Simulation summary

W5Rh (P4/mmm) was studied in GGA-PBEsol, where its V/N equals 15.4 Å³/atom. VCoGe (P-43m) was studied in GGA-PBEsol, where its V/N equals 14.0 Å³/atom. Within rev-vdW-DF2, Te2O2SeS (Pm) (-1% biaxial strain in the (001) plane) (remark: doubtful: it relaxed to a cell whose proportions differ from the given one's by over 8%) is found to have a V/N of 18.9 Å³/atom. Within r2SCAN+D3(BJ), Au2N4TeSe (P-1) (P-1 order with 100% unlike pairs) is found to have a V/N of 24.3 Å³/atom. LaLiIn5 (P4/mmm, #123) was studied in SevenNet-0 (machine-learned potential), where its V/N equals 25.6 Å³/atom. Cs2HfBr5I (I4mm) (+2% biaxial strain in the (110) plane) was studied in GGA-PBEsol, where its V/N equals 37.2 Å³/atom. Within GGA-PBEsol, Cd4HgZnTe6 (P3m1) is found to have a V/N of 33.0 Å³/atom. NbMo3Se6Te2 (P3m1) (-0.8% biaxial strain in the (0001) plane) was studied in rev-vdW-DF2, where its V/N equals 21.7 Å³/atom. YLuO3 (R-3c, #167) was studied in r²SCAN, where its V/N equals 14.0 Å³/atom. Ti3Ta3C4 (P3m1, #156) was studied in r²SCAN, where its V/N equals 12.8 Å³/atom. Within HISS, HfIrPd (Cmcm, #63) is found to have a V/N of 16.7 Å³/atom. Within SevenNet-l3i5 (machine-learned potential), Cd4PbTe5 (R-3m, #166) is found to have a V/N of 30.1 Å³/atom. Within r²SCAN, AgCu2Al4 (R-3m) (at 4 GPa) is found to have a V/N of 14.3 Å³/atom. Within r²SCAN, BaNb2O6 (Pmma, #51) (-1.2% biaxial strain in the (001) plane) is found to have a V/N of 13.9 Å³/atom. When unstrained BaNb2O6 (P21/c) is measured, the volume is 13.86 Å³/atom (diffraction). Within rev-vdW-DF2, Mo3Se4Te2 (P3m1, #156) is found to have a V/N of 22.8 Å³/atom. Within rSCAN, Ti3Sn (Pm-3m) is found to have a V/N of 17.8 Å³/atom. Within r2SCAN+rVV10, Nb4Au3 (P6/mmm, #191) is found to have a V/N of 17.7 Å³/atom. Within r²SCAN, Mg2Al (Pnma) is found to have a V/N of 20.3 Å³/atom. HfMoSe3Te (Pm, #6) was studied in rVV10, where its V/N equals 24.5 Å³/atom. HfSiO4 (I41/amd) was studied in PET-OMAD-S (machine-learned potential), where its V/N equals 10.7 Å³/atom. Measurements on it find a volume of 10.73 Å³/atom (diffraction). AgCuBi (I4/mmm, #139) (-1.2% uniaxial strain along [100]) was studied in PET-MAD-S 1.6 (machine-learned potential), where its V/N equals 20.1 Å³/atom. Within GGA-PBEsol, GaIn5As3Sb3 (Pmm2, #25) is found to have a V/N of 30.4 Å³/atom. Na2AgTlF6 (R3, #146) was studied in GGA-PBEsol, where its V/N equals 15.1 Å³/atom. C3H3BrO2 (Cmc21) (at 1 GPa) was studied in PBEsol+D4, where its V/N equals 10.8 Å³/atom. Experiment gives C3H3BrO2 (Cmc21) at ambient pressure a volume of 12.01 Å³/atom (100 K, diffraction).